Calculated properties

When FeSiAl (space group #107) is calculated with r2SCAN meta-GGA, the DOS near E_F (about ±0.2 eV) is 0.163 states/eV per atom, the Fermi-surface average of v_F is 5.481 10⁵ m/s, the spin polarization near E_F is 100 % and the maximum local spin moment is 1.240 μB. We ran r2SCAN+rVV10 on PbGeBr4 (space group #10) and found that its formation energy is -1.0 eV per atom. We ran PBEsol+SOC on Fe2Ni9Pb (space group #123) and found that its DOS near E_F (about ±0.4 eV) is 0.851 states/eV per atom, its maximum local spin moment is 2.878 μB and its maximum absolute site-resolved orbital moment m_orb is 0.053 μB. We ran AM05 on MgBeCd2Te4 (space group #156) and found that its effective mass of electrons is 0.12 mₑ. Experiment gives C7H12Cl6N6O6 (C2) a volume of 12.30 Å³/atom (295 K, diffraction). We ran r2SCAN+D4 on C7H12Cl6N6O6 (space group #5) and found that its mean atomic volume is 12 Å³/atom. When C3H12AlN (space group #160) (under 2 GPa pressure) is calculated with optB88-vdW, the calculated band-gap energy is 5.5 eV. When In3GaAl2Sb6 (space group #25) is calculated with PET-MAD-S 1.6 (machine-learned potential), the Voigt–Reuss–Hill shear modulus is 22.91 GPa, the E_Hill is 58.86 GPa, the Voigt-Reuss-Hill Poisson ratio ν_VRH is 0.284, the Vickers hardness (empirical model) is 3.460 GPa, the polycrystalline longitudinal elastic wave velocity v_l is 3.834 km/s and the speed of sound (shear waves, polycrystal) is 2.104 km/s. We ran DFT-LDA on SrMgO4 (space group #5) (remark: doubtful: it includes the strain energy of another functional's geometry) and found that its formation energy is -2.0 eV per atom.